Calculated properties

| crystal | space group | system | method | remark | result | measured |
|---|---|---|---|---|---|---|
| β-PdCu | - | -1.2% biaxial strain in the (001) plane | MEAM (force field) | without LO-TO splitting | highest-frequency Γ mode without LO–TO splitting 181 cm⁻¹ | - |
| CuIr | P-3m1, #164 | - | DFT (PBEsol) | - | direction-averaged resistivity scaling figure of merit (ρ0λ) 6.680 10⁻¹⁶ Ω m²; in-plane ρ0 × λ (⊥ c) 6.241 10⁻¹⁶ Ω m²; ρ0λ along c 7.772 10⁻¹⁶ Ω m²; Poisson's ratio (Hill) 0.312; polycrystalline P-wave velocity 4.956 km/s; polycrystalline shear wave velocity 2.593 km/s | - |
| Heusler ScNi2Sn | Fm-3m | - | DFT (PBEsol) | - | volume 14.7 Å3/atom | volume 15.10 Å³/atom (diffraction) |
| LiF | Fm-3m | +1% uniaxial strain along [001] | PET-MAD-S 1.6 (machine-learned potential) | - | volume 8.1 Å3/atom | unstrained LiF (Fm-3m): volume 8.17 Å³/atom (diffraction) |
| rock-salt SrS | - | - | PET-OMAD-S (machine-learned potential) | - | Poisson's ratio (Hill) 0.241; polycrystalline P-wave velocity 5.023 km/s; polycrystalline shear wave velocity 2.934 km/s; Debye temperature ΘD from the average sound velocity 324.5 K | - |
| hexagonal close-packed Re | - | - | WC | - | mean density of states in a window of roughly ±0.2 eV centred on EF 0.781 states/eV per atom; unscreened plasma energy averaged over polarisation directions 7.778 eV; in-plane Drude plasma frequency 7.155 eV; Drude plasma frequency for light polarized along c 8.895 eV; direction-averaged resistivity scaling figure of merit (ρ0λ) 5.800 10⁻¹⁶ Ω m²; in-plane ρ0 × λ (⊥ c) 6.814 10⁻¹⁶ Ω m² | - |
| Na | Im-3m, #229 | +6.75% shear strain between [110] and [001] | EAM (force field) | - | strain energy Es 3.172 meV per atom; shear component of the stress tensor 0.386 GPa | - |
| SrMoSe4 | I41/a | - | DFT (PBEsol) | - | volume 28.6 Å3/atom | - |
| TaTiMo | I4mm, #107 | - | SevenNet-0 (machine-learned potential) | - | shear modulus (VRH average) 31.63 GPa; Young's modulus E in the Hill approximation 89.96 GPa; elastic modulus C11 248.2 GPa; elastic modulus C12 162.3 GPa; elastic modulus C13 168.1 GPa; elastic modulus C33 237.4 GPa | - |
| Ta3Au | Pm-3n | on the lattice of Zr3Au | r2SCAN+SOC | - | mean density of states in a window of roughly ±0.2 eV centred on EF 1.304 states/eV per atom | - |
| Cu3Au-type LiAu3 | - | - | LAK | - | volume 18.0 Å3/atom | volume 15.68 Å³/atom (diffraction) |
| TaMo2 | I4/mmm, #139 | - | PET-OMAD-S (machine-learned potential) | - | bulk modulus B0 235 GPa | - |
| zinc-blende BN | - | -1.5% biaxial strain in the (001) plane | PET-OMat-S+D3(BJ) (machine-learned potential) | - | strain energy Es 7.395 meV per atom; average in-plane stress (σxx + σyy)/2 (tensile > 0) -13.68 GPa | - |
| ordered Sc0.5In0.5N | P4/nmm, #129 | - | SevenNet-0 (machine-learned potential) | without LO-TO splitting | highest-frequency Γ mode without LO–TO splitting 484 cm⁻¹ | - |
| Au2AgSn | P-6m2, #187 | - | DFT (PBEsol) | without LO-TO splitting | highest-frequency Γ mode without LO–TO splitting 167 cm⁻¹ | - |
| NbMo2CN2 | P-6m2, #187 | - | r2SCAN meta-GGA | - | bulk modulus B0 357 GPa | - |
| delafossite CuAlO2 | R-3m, #166 | at 12 GPa | DFT (PBEsol) | - | lowest zone-center optical phonon frequency (negative if imaginary) 144.6 cm⁻¹; ε∞ (isotropic average) 5.817; lattice thermal conductivity (κxx + κyy + κzz)/3 at 300 K 87.43 W m-1 K-1; lattice thermal conductivity perpendicular to the c axis at 300 K 84.66 W m-1 K-1; c-axis phonon thermal conductivity κph at T = 300 K 92.96 W m-1 K-1; orientation-averaged phonon thermal conductivity at 300 K for isotopically pure material 89.01 W m-1 K-1 | CuAlO2 (R-3m) at ambient pressure: electronic permittivity 3.6 (single crystal, along c, refractive index from interference fringes); CuAlO2 (delafossite, R-3m) at ambient pressure: thermal conductivity 3.5 W/(m K) (298 K), thermal conductivity 3.5 W/(m K) (298 K, bulk material) |
| ScAlNAs | P3m1, #156 | - | r2SCAN meta-GGA | - | formation enthalpy -1.22 eV per atom | - |
| Ti2AlN | P63/mmc | +1% biaxial strain in the (0001) plane | DFT (PBEsol) | doubtful | ρ(300 K) 18.3 μΩ cm | unstrained Ti2AlN (211 MAX phase, P63/mmc): resistivity 34.3 μΩ cm (300 K, sample b, residual resistivity ratio 2.8) |
| LiGaS2 | I-42d, #122 | - | PET-OMAD-S (machine-learned potential) | - | elastic modulus C44 32.98 GPa; Poisson's ratio (Hill) 0.294; polycrystalline P-wave velocity 4.997 km/s; polycrystalline shear wave velocity 2.700 km/s; Debye temperature ΘD from the average sound velocity 332.3 K | - |
| Li2O | Fm-3m | +2% biaxial strain in the (001) plane | DFT (PBEsol) | - | directional harmonic mean hole mass ⟨1/mh*⟩⁻¹ 1.308 m₀; strain energy Es 4.377 meV per atom; average in-plane stress (σxx + σyy)/2 (tensile > 0) 4.262 GPa | - |
| AgAl | P3m1, #156 | - | DFT (PBEsol) | - | ρ_calc 6.860 g/cc; mean nearest-neighbour distance 2.719 Å; a 2.922 Å; cell parameter along the c axis 8.827 Å; average nearest-neighbor distance at the 12-coordinate Al site 2.836 Å | - |
| SrSnTe2 | P4/mmm, #123 | - | DFT (PBEsol) | - | volume 33.9 Å3/atom | - |
| α-GeTe | R3m, #160 | -1% biaxial strain in the (0001) plane | DFT (PBEsol) | - | a 4.118 Å; cell parameter along the c axis 10.57 Å; ρ_calc 6.424 g/cc; mean nearest-neighbour distance 2.814 Å; shortest Ge–neighbor distance in the first coordination shell 2.814 Å; maximum first-shell Ge–neighbour separation r_max 3.119 Å | unstrained GeTe (rhombohedral, R3m): a = 4.17, c = 10.66 Å, density 6.18 g/cm³ (300 K) |